Calculated properties

DFT (PBEsol) run on orthorhombic Zr₂N₂O [Pnma, no. 62], (001)-oriented surface, 16.8 Å thick finished: ionisation energy = 4.88 eV
HSE06@PBE run on hexagonal Hg₃AsSe₃SI [P6₃mc, no. 186], two-dimensional structure, thickness of 3 layers (remark: doubtful) finished: ionisation energy = 5.30 eV
r2SCAN+rVV10 run on xenotime YPO4 [I41/amd], (110) surface, 12.2 Å film finished: ionisation energy = 7.67 eV
DFT (PBE) run on orthorhombic In₄GaP₂As₃ [Imm2, no. 44], (100)-oriented surface, 6.4 Å thick finished: ionisation energy = 4.97 eV
PBE+rVV10L run on 2H-WTe₂ [P6₃/mmc, no. 194], two-dimensional structure, 1L finished: ionisation energy = 4.74 eV
DFT (PBE) run on In₂AlGaSe₂Te₂, two-dimensional structure finished: ionisation energy = 5.01 eV
DFT-LDA run on alpha-GeSe [Pnma, no. 62], two-dimensional structure, 1L finished: ionisation energy = 4.69 eV; vs measured: GeSe (orthorhombic (GeS-type, Pnma)): ionisation energy = 5.47 eV (photoemission)
PBE+D3(BJ) run on monoclinic BiSb₃Se₂Te₄ [Cm, no. 8], two-dimensional structure, thickness of 3 layers (remark: doubtful) finished: ionisation energy = 4.71 eV
HSE06@PBE run on orthorhombic MgGeN₂ [Pna2₁, no. 33], (100)-oriented surface, 13.9 Å thick finished: ionisation energy = 5.75 eV
PBE+rVV10L run on trigonal SnO₂ [P-3m1, no. 164], two-dimensional structure, 1L finished: ionisation energy = 8.38 eV; vs measured: SnO2 (P42/mnm): ionisation energy = 7.9 eV
DFT (PBE) run on orthorhombic YSc₂N₃ [Immm, no. 71], (010)-oriented surface, 4.6 Å thick finished: ionisation energy = 3.05 eV
DFT (PBEsol) run on HfTi2Si3C6 [Cm], (010) surface, 4.8 Å film finished: ionisation energy = 4.30 eV
DFT (PBE) run on monoclinic MgSn₂O₃ [P2₁/m, no. 11], (010)-oriented surface, 8.0 Å thick finished: ionisation energy = 4.66 eV
r2SCAN+rVV10 run on BeCdSn2P4 [I-4], (100) surface, 14.2 Å film finished: ionisation energy = 4.90 eV
DFT (PBE) run on wurtzite MgTe [P63mc], (10-10) surface, 12.0 Å film finished: ionisation energy = 5.81 eV
DFT-LDA run on rhombohedral ordered InSe₀.₅S₀.₅ [R3m, no. 160], two-dimensional structure, 1L (remark: doubtful) finished: ionisation energy = 6.50 eV